SrLaPd2Sb2 (strontium lanthanum palladium antimonide) (P-3m1) | DFT (PBEsol) (remark: without LO-TO splitting) | highest optical phonon frequency at Γ 199 cm-1
ordered Hf0.75Ti0.25O2 (C2/m), (001) plane strained biaxially by -2.4% | r2SCAN meta-GGA (remark: without LO-TO splitting) | highest optical phonon frequency at Γ 820 cm-1
CoS4Sb (C2/m), at the lattice parameters of CoAsS4 | rVV10 (remark: without LO-TO splitting) | highest optical phonon frequency at Γ 372 cm-1
4H-tin disulfide, +0.75% [1-100]/[11-20] shear strain | rVV10 (remark: without LO-TO splitting) | highest optical phonon frequency at Γ 330 cm-1; vs experimental value: unstrained SnS2 (P-3m1): highest zone-centre phonon 339 cm⁻¹ (single crystal, room-temperature far-infrared reflectivity)
CdInPSe (R3m) | r2SCAN meta-GGA (remark: without LO-TO splitting) | highest optical phonon frequency at Γ 301 cm-1
ordered In0.5Al0.25Ga0.25Se (P1) | r2SCAN meta-GGA (remark: without LO-TO splitting) | highest optical phonon frequency at Γ 382 cm-1
intermetallic CoPt4Ni (P4/mmm), uniaxially strained by +2.25% along [100], zero transverse strain | EAM (force field) (remark: without LO-TO splitting) | highest optical phonon frequency at Γ 228 cm-1
Zr2Pt2GaSb (zirconium platinum gallium antimonide) (I-42d), uniaxially strained by +2.4% along [110], zero transverse strain | DFT (PBEsol) (remark: without LO-TO splitting) | highest optical phonon frequency at Γ 225 cm-1
CuAlSnSe4 (I-4), -2% biaxial strain in the (001) plane | HSE06 hybrid DFT (remark: without LO-TO splitting) | highest optical phonon frequency at Γ 362 cm-1
CaHgZn2Te4 (calcium mercury zinc telluride) (I-4) | DFT (PBEsol) (remark: without LO-TO splitting) | highest optical phonon frequency at Γ 200 cm-1
Br2Cl2GeNa2 (Cmmm) | DFT (PBEsol) (remark: without LO-TO splitting) | highest optical phonon frequency at Γ 211 cm-1
S (P3221), +0.75% uniaxial strain along [0001] | r²SCAN+D3(BJ) (remark: without LO-TO splitting) | highest optical phonon frequency at Γ 505 cm-1; vs experimental value: unstrained S (Fddd): highest zone-centre phonon 476.8 cm⁻¹ (vibrational spectroscopy below 20 K)